First-principles data

Within MACE-MPA-0 (machine-learned potential), TbInAs (P-6m2) is found to have a formation energy of -0.48 eV/atom.
Within PBE, HfTiN (Cmmm) ((010) biaxial strain, ε = -1%) is found to have a lattice constant a of 6.966 Å, a lattice constant b of 7.585 Å, a lattice constant c of 3.120 Å, a density of 9.684 g/cm³, a mean distance to the nearest neighbour of 2.129 Å and a shortest distance from N to its first shell of neighbours of 2.088 Å.
Co$_6$HfZr$_2$Si$_6$ (C2/m) ((001) biaxial strain, ε = +0.8%) was studied in r²SCAN, where its longest distance from Zr to its first shell of neighbours equals 3.059 Å and its strain normal to the (001) plane equals -0.496 %.
BaNiSnTe$_4$ (I$\bar{4}$) ((001) biaxial strain, ε = -0.75%) was studied in PET-MAD-S 1.6 (machine-learned potential), where its volume equals 31.2 Å³/atom.
aurivilliusite (Hg$_2$OI) (-0.8% uniaxial strain parallel to [100]) was studied in PBE+D3(BJ), where its longest distance from O to its first shell of neighbours equals 2.159 Å and its mean transverse strain equals 0.427 %.
GeTiO$_3$ (R$\bar{3}$) ((0001) biaxial strain, ε = -3%) was studied in GW (G0W0 from PBE), where its calculated smallest direct gap equals 3.122 eV.
Si$_2$SnGe (P31m) ((0001) biaxial strain, ε = -2%) was studied in SevenNet-0 (machine-learned potential), where its volume equals 24.0 Å³/atom.
Within PBE, In$_2$NSb (P3m1) is found to have a density of states within about 0.2 eV of the Fermi level of 0.375 states/eV per atom.
Within r²SCAN, a free-standing 2D crystal of InSbTe$_3$ (uniaxial Δa/a$_0$ = +2%, with a the shortest lattice vector) is found to have a calculated band gap of 0.48 eV.
wurtzite indium mononitride (P6$_3$mc) was studied in HSE06, where its calculated band gap equals 0.57 eV. In the lab, InN (P63mc) shows a band gap of 0.7 eV (300 K, direct).
Ca$_3$GaN$_3$ (P4/mmm) was studied in MACE-MPA-0 (machine-learned potential), where its volume equals 16.5 Å³/atom.
Within PBE, In3AlN3As (P3m1) is found to have a density of states within about 0.2 eV of the Fermi level of 0.153 states/eV per atom.
Within r²SCAN, beta-tin-type InSb (I-4m2) (+1% biaxial strain in the (001) plane) is found to have a volume of 27.9 Å³/atom. Experiment gives unstrained InSb (F-43m) a volume of 33.85 Å³/atom (diffraction).
nickel tantalate (P4$_2$/mnm) (opposite spins on successive (001) layers) was studied in revTPSS, where its net magnetic moment equals 0.00 μB/atom.
A free-standing 2D crystal of H$_2$FeO$_2$ was studied in MACE-MPA-0 (machine-learned potential), where its lowest optical phonon at the zone centre (negative if imaginary) equals 188.2 cm⁻¹.
InAl$_2$BN$_4$ (Pm) was studied in PBEsol, where its hole mass (harmonic mean over directions) equals 0.757 m_e.
KLiH₂Se₂ (P4̄m2, #115) was studied in r²SCAN, where its volume equals 23.4 Å³/atom.
platinum (Fm$\bar{3}$m) was studied in GFN1-xTB (tight binding), where its elastic constant C11 equals 198.7 GPa, its elastic constant C12 equals 187.7 GPa and its elastic constant C44 equals -14.58 GPa. Measurements on it find a C11 of 347 GPa (fcc), a C12 of 254 GPa (fcc) and a C44 of 73.4 GPa (single crystal, 300 K, inelastic X-ray scattering).
Within PBEsol, Ni$_6$SiGe$_2$ (P$\bar{6}$) (lattice parameters set to Pd$_6$SiGe$_2$ values) is found to have a mean distance to the nearest neighbour of 2.420 Å and a mean distance from the Ni site to its first shell of neighbours of 2.666 Å.
Within rSCAN, TiMoN$_2$ (P$\bar{6}$m2) is found to have a density of states within about 0.2 eV of the Fermi level of 0.558 states/eV per atom and a mean Fermi velocity of 2.667 10⁵ m/s.
Within PBE+D3(BJ), WMoS2Te2 (P3m1) (+1.5% biaxial strain in the (0001) plane) is found to have a lattice constant a of 3.369 Å, a lattice constant c of 12.73 Å, a density of 7.951 g/cm³, a mean distance to the nearest neighbour of 2.529 Å, a shortest distance from Te to its first shell of neighbours of 2.719 Å and a longest distance from Te to its first shell of neighbours of 2.725 Å.
Within MACE-MPA-0 (machine-learned potential), Ru2RhCo (P2/m) (remark: without LO-TO splitting) is found to have a highest zone-center phonon frequency of 199 cm-1.
Within SevenNet-l3i5 (machine-learned potential), GeSnSSe (R3m) is found to have a bulk modulus of 32 GPa.
CaZnW$_2$O$_8$ (P2) was studied in PET-OMAD-S (machine-learned potential), where its shear modulus (Hill average) equals 29.10 GPa, its Young's modulus (Hill average) equals 80.46 GPa, its Poisson's ratio (Hill average) equals 0.383, its longitudinal speed of sound in a polycrystal equals 4.689 km/s, its transverse speed of sound in a polycrystal equals 2.044 km/s and its elastic Debye temperature equals 300.6 K.
cubic perovskite RbBiO$_3$ (lattice parameters set to CsBiO$_3$ values) was studied in BLYP (remark: without LO-TO splitting), where its highest zone-center phonon frequency equals 300 cm-1.
WIn2B2 (Imm2) (on the lattice of WAl2B2) was studied in PBEsol, where its calculated band gap equals 0.00 eV.
HgMg$_7$Te$_8$ (Pm) was studied in r2SCAN+D4, where its calculated smallest direct gap equals 1.738 eV.
3R-WS2 (R3m) (-0.8% uniaxial strain along [11-20]) was studied in PBE+D3(BJ), where its static dielectric constant equals 11.8.
Within PBE, GeAs2STe3 (Imm2) (at 2 GPa) is found to have a volume of 26.4 Å³/atom.
Fe7Pt (Im-3m) was studied in MACE-MPA-0 (machine-learned potential) (remark: without LO-TO splitting), where its highest zone-center phonon frequency equals 282 cm-1.
Within MACE-MPA-0 (machine-learned potential), Co3Pd (C2/m) (-0.75% biaxial strain in the (001) plane) is found to have a volume of 12.1 Å³/atom.
Within MACE-MPA-0 (machine-learned potential), zinc silicon nitride (R3m) is found to have a formation energy of -0.54 eV/atom.